Computed values

Compound, Symmetry, Case, Method, Remark, Result, measured
BaAgI3, C2/m, "(001) surface, 15.2 Å film", HSE06 hybrid DFT, -, computed direct band gap 3.709 eV, -
AlCa2GeAs, P2_1/m, "(010) slab, film thickness 16.9 Å", r²SCAN+rVV10, -, computed direct band gap 0.804 eV, -
HgCd2SSe2, Cmc2_1, "(010) slab, film thickness 3.7 Å", r2SCAN meta-GGA, -, computed direct band gap 1.803 eV, -
YHOS, P2_1/m, "(010) slab, film thickness 3.9 Å", DFT-LDA, -, computed direct band gap 2.921 eV, -
Li2O, P42/mnm, "(110) surface, 9.1 Å film", DFT-LDA, -, computed direct band gap 2.195 eV, -
UO2F2 (uranyl fluoride), R-3m, "two-dimensional structure, 1 layer thick", HISS, -, computed direct band gap 6.527 eV; harmonic average of the effective mass of holes over crystal directions 4.325 m0, -
SiO2 (silica), P2_1/c, "(001) slab, film thickness 12.3 Å", r2SCAN meta-GGA, -, computed direct band gap 6.523 eV, "bulk SiO2 (P42/mnm): optical gap = 8.75 eV (single crystal, 290 K, optical absorption threshold)"
half-Heusler IrTiAs, -, -, r²SCAN-L, -, computed direct band gap 0.911 eV, -
ZnCdMg2Se4, Cm, -, HISS, -, computed direct band gap 3.009 eV; harmonic average of the effective mass of holes over crystal directions 0.462 m0, -
ZnCd2PbSe4, Cm, "(010) slab, film thickness 8.5 Å", N12, -, computed direct band gap 1.428 eV, -
NbNaK2O4, I-4, "(100) slab, film thickness 14.3 Å", HSE06 hybrid DFT, -, computed direct band gap 4.666 eV, -
SnZrSe4, Pmn2_1, "two-dimensional structure, 2 monolayers", HSE06+D3(BJ), doubtful, computed direct band gap 0.856 eV, -